DFT results

| formula | symmetry | case | functional | remark | result | experiment |
|---|---|---|---|---|---|---|
| EuCo2Si2 | I4/mmm, tetragonal | -2% (001) biaxial strain | LDA (VWN) | - | highest spin magnetic moment among all atomic sites 6.535 Bohr magnetons | - |
| CoTi2 | P-3m1, trigonal | - | PET-OMat-S (machine-learned potential) | - | cell volume per atom 15 Å³ per atom | CoTi2 (Fd-3m): volume 12.70 Å³/atom (diffraction) |
| Li2GaAlO4 | C2/m, monoclinic | (001) in-plane biaxial strain of +3%, no out-of-plane cell relaxation | PBE | - | mean nearest-neighbour (NN) spacing 2.005 Å; distance from oxygen to the closest atom in its first coordination shell 1.936 Å; maximum distance from O to its first-shell neighbors 2.248 Å | - |
| SrMgH4 | Cmc21, orthorhombic | at 2 GPa | PBE | - | lowest zone-center optical phonon frequency (negative if imaginary) 84.56 cm-1; average high-frequency dielectric constant 4.219 | - |
| L10 PdZn | - | under uniaxial strain of +0.8% in the [001] direction | PBE+SOC | - | near-Fermi-level density of states (DOS, window half-width ≈ 0.2 eV) 0.210 states/eV per atom; average electron speed at the Fermi level 11.53 10⁵ m/s | - |
| KYNiO3 | Imm2, orthorhombic | at the lattice parameters of KYPdO3 | PBEsol | doubtful | near-Fermi-level density of states (DOS, window half-width ≈ 0.2 eV) 0.391 states/eV per atom | - |
| Cu2GaScO4 | P-3m1, trigonal | - | r2SCAN | without LO-TO splitting | top zone-centre optical mode 753 cm-1 | - |
| Cd2GaTaBi4 | Pmm2 | - | PET-OMat-S (machine-learned potential) | - | compression modulus 33 GPa | - |